Computed values

## La4Pb2O (I4/mmm)
PBEsol results
atomic volume: 29.1 A^3/atom

## c-elemental silicon
SCC-DFTB (tight binding) results
atomic volume: 20.3 A^3/atom
experimental value: volume 20.02 Å³/atom (298 K, diffraction)

## tetragonal As3Se3O2 (I4/mmm)
r2SCAN+D3(BJ) results
atomic volume: 17.7 A^3/atom

## tetragonal HfTiIr4Zn2 (I4mm)
PBEsol results
atomic volume: 14.6 A^3/atom

## Mg4Pt2PdAg (R-3m)
rev-vdW-DF2 results
atomic volume: 16.4 A^3/atom

## Nb2MoWS6Se2 (P1), -1% biaxial strain in the (001) plane
rev-vdW-DF2 results
atomic volume: 18.7 A^3/atom

## Zr3GaN (Cmcm), +2% uniaxial strain along [001]
PET-OMAD-S (machine-learned potential) results
atomic volume: 16.9 A^3/atom

## trigonal TaSiGe (P3112)
HSE06 results
atomic volume: 15.2 A^3/atom

## rhombohedral SnPbAs2 (R3m)
r2SCAN+rVV10 results
atomic volume: 25.0 A^3/atom

## rhombohedral stannic selenide (R-3m), +1% uniaxial strain along [11-20]
rev-vdW-DF2 results
atomic volume: 27.0 A^3/atom
experimental value: unstrained SnSe2 (P-3m1): volume 25.73 Å³/atom (diffraction)

## orthorhombic Ge3Si5 (Pmm2)
r2SCAN results
atomic volume: 21.0 A^3/atom

## Mg4Zn3O7 (R-3m), R-3m order with 29% unlike pairs
BLYP results
atomic volume: 10.2 A^3/atom

## Nd2FeIrO6 (P4/mmm)
PBEsol results
atomic volume: 11.7 A^3/atom

## trigonal Sr2In6Pb (P-3m1)
PBEsol results
atomic volume: 28.6 A^3/atom

## monoclinic TiNiAl6 (C2/m), at 10 GPa
r2SCAN results
atomic volume: 13.7 A^3/atom

## infinite-layer nickelate GdNiO2, at 12 GPa
PBEsol results
atomic volume: 10.8 A^3/atom

## hexagonal close-packed elemental ruthenium
LDA results
atomic volume: 13.1 A^3/atom
experimental value: volume 13.55 Å³/atom (diffraction)

## tetragonal TaCoNi2 (I4/mmm)
r2SCAN results
atomic volume: 11.9 A^3/atom

## C10H18 (P21/c), at 0.5 GPa
r2SCAN+D3(BJ) results
atomic volume: 7.0 A^3/atom
experimental value: C10H18 (P21/c) at ambient pressure: volume 8.67 Å³/atom (150 K, diffraction)

## Sn3Ge12Si (R3m), +1.6% biaxial strain in the (0001) plane
HSE06 results
atomic volume: 25.6 A^3/atom

## orthorhombic AgAuAl (Fmm2)
r2SCAN results
atomic volume: 16.4 A^3/atom

## La2GeCl2 (R-3m), +1.6% biaxial strain in the (0001) plane
r2SCAN+D3(BJ) results
atomic volume: 31.0 A^3/atom

## monoclinic C7H4Br2Se (P21/m)
r2SCAN+D3(BJ) results
atomic volume: 14.3 A^3/atom

## cubic xenon (Im-3m)
PET-OMat-S+D3(BJ) (machine-learned potential) results
atomic volume: 63.7 A^3/atom